* LiMgVO₄ (space group Cmcm, no. 63): r²SCAN density 3.24 g/cm³, decomposition energy ΔEd (compound minus competing phases) -5 meV per atom, cohesive energy 5.50 eV/atom
* NaIO₃ (space group Pnma, no. 62): DD-r2SCANH with spin-orbit coupling offset of the lowest direct gap above the band gap computed with DD-r²SCANH 0.26 eV
* WReAl (space group P4/nmm, no. 129): r²SCAN orientationally averaged coefficient of linear thermal expansion αL at room temperature from fully quasiharmonic r²SCAN calculations 5.7 10⁻⁶/K, degree of cancellation of the positive thermal expansivity contribution by negative-γ phonon modes at room temperature (r2SCAN meta-GGA) 0.0 %
* KB₂PO₆ (space group Cc, no. 9), gap: HSE06, wavelength: 250, thickness: 500: an independent-particle absorption spectrum (r2SCAN+rVV10, shifted to HSE06's gap) computed absorption onset offset E_onset − Eg 0.64 eV, refractive index at 250 nm 1.55, birefringence (λ = 250 nm) 0.044
* TiO(SO4) (space group Cmc21): r2SCAN, of the electrons alone n_max − n_min 0.155, refractive index 1.909
* CdZn(SeCN)₄ (space group P2₁, no. 4): r²SCAN mean atomic volume 24.8 A^3/atom [observed: CdZn(SeCN)4 (I-4): volume = 21.24 Å³/atom (291 K, diffraction)]
* CuZn₃RhO₅ (space group R3m, no. 160), temperature: 300: Boltzmann equation in PET-MAD, on a structure that the potential relaxed and DFT didn't Tr(κL)/3 at room temperature (BTE, ML interatomic potential) 22.88 W/mK, largest principal value of the lattice thermal conductivity tensor at room temperature (machine learning interatomic potential, phonon BTE) 27.25 W/mK, Boltzmann-transport lattice thermal conductivity κl along the poorest-conducting direction at room temperature from a machine-learned force field 14.14 W/mK, ratio of κL along the most conductive direction to that along the least conductive at room temperature (Boltzmann transport, ML interatomic potential) 1.93, average isotopically pure lattice thermal conductivity at room temperature (BTE, machine-learning potential) 24.72 W/mK, phonon mean free path at which the normalized cumulative κL reaches 0.5 (BTE with an MLFF, T = 300 K) 61.4 nm
* NaLaTi2O6 (space group R3): r²SCAN density 5.08 g/cm³, cohesive energy 6.46 eV/atom
* Sr₂Mg₃In (space group P6₃/mmc, no. 194): r²SCAN total magnetic moment per atom 0.00 Bohr magnetons per atom
* RbNaO (space group P6₃/mmc, no. 194): r2SCAN+rVV10 shear modulus G 21 GPa, elastic modulus 53 GPa
* RaTa₂N₄ (space group Amm2, no. 38): r²SCAN mean atomic volume 18.2 A^3/atom
* SrCdSn₂O₆ (space group R3, no. 146): r²SCAN mean atomic volume 12.9 A^3/atom
* KMgAs (space group P4/nmm, no. 129): an independent-particle absorption spectrum (r2SCAN, shifted to HSE06's gap) (remark: by direct transitions alone, 0.08 eV above the indirect gap) photon energy at which the absorption coefficient reaches 1 μm⁻¹ 2.03 eV
* Sr2(BN2)(N3) (space group R-3m): PBEsol total magnetic moment per atom 0.00 Bohr magnetons per atom
* NaTaS2 (space group P63mc): r²SCAN total magnetic moment per atom 0.00 Bohr magnetons per atom
* Ta₃SiC₂S₄ (space group P3̄m1, no. 164): r2SCAN+rVV10 mean atomic volume 15.6 A^3/atom
* GdZrIr₂H₄ (space group Amm2, no. 38): r²SCAN (remark: the magnetic order is undecided) maximum local magnetic moment 6.88 μB, net magnetization 0.00 T, abs(P(EF)) 0.0 %, energy advantage of parallel spin alignment over the best alternative arrangement -3 meV per magnetic atom
* RaAgO₂ (space group P4/mmm, no. 123): r2SCAN+rVV10 total magnetic moment per atom 0.00 Bohr magnetons per atom
* Cs₂(NO₃)Cl (space group Cm, no. 8): r²SCAN formation enthalpy -1.39 eV/atom
* Si₃H₂S (space group C2/m, no. 12): derived from a calculation of effective masses (r2SCAN on HSE06+D3's structure, without spin-orbit coupling) mean intralayer effective mass of holes with the r²SCAN functional 0.25 m0
* Sr₃BiBr₃ (space group Pm3̄m, no. 221): HSE06 computed Eg 2.18 eV
* Ta₂N (space group Pnnm, no. 58): r²SCAN density 15.69 g/cm³, cohesive energy 7.90 eV/atom, total DOS at the Fermi energy 0.393 per eV per atom [observed: Ta2N (P63/mmc): cohesive energy = 7.98 eV per atom (atomization enthalpy at 298 K, thermochemical cycle); Ta2N (hexagonal L'3, P63/mmc): density = 15.86 g/cm³ (X-ray density)]
* TaBe₂B₃ (space group P3m1, no. 156): PBEsol mean atomic volume 8.8 A^3/atom
* ferroelectric orthorhombic ZrO₂: r²SCAN optical permittivity ε_opt 5.04, lowest optical phonon frequency ω_opt(Γ) 121 cm⁻¹, highest phonon frequency at Γ with the non-analytical term correction 792 cm⁻¹, mean infrared-active phonon frequency 219 cm⁻¹ [observed: ZrO2 (tetragonal, P42/nmc): electronic permittivity = 4.9 (orientation average)]
* Li₂TiTeO₆ (space group Pnn2, no. 34): HSE06 computed minimum direct energy gap 4.23 eV [observed: band gap = 3.67 eV]
* NaTaCl6 (space group P42/mcm): r²SCAN formation enthalpy -1.68 eV/atom [observed: NaTaCl6 (phase not stated): formation enthalpy = -1288.6 kJ/mol (single crystal, 298 K)]
* MgPdP (space group F4̄3m, no. 216): r2SCAN, from the optical spectrum Drude plasma frequency 6.02 eV
* K2Na2Se3S3 (space group P1): r2SCAN+rVV10 low-frequency dielectric constant 9.2
* Na₃TlF₆ (space group R3, no. 146): r2SCAN+rVV10 elastic bulk modulus 48 GPa, shear modulus G 18 GPa, elastic modulus 49 GPa
* CNCl (space group Pmmn, no. 59): r2SCAN+D4 principal component of the electric field gradient at the chlorine nucleus 40.79 10²¹ V/m², EFG asymmetry parameter η at Cl 0.01, ³⁵Cl NQR frequency 40.29 MHz, magnitude of the quadrupole coupling constant (QCC) of ³⁵Cl 80.59 MHz
* B1 PbTe, temperature: 600, bands: hse06, doping: 20: r2SCAN's bands fitted to HSE06's (with spin-orbit coupling) Eg used (HSE06+SOC, < 0 for band overlap) 0.21 eV
* GaOCl (space group Pca21): HSE06+D3 mean atomic volume 19.6 A^3/atom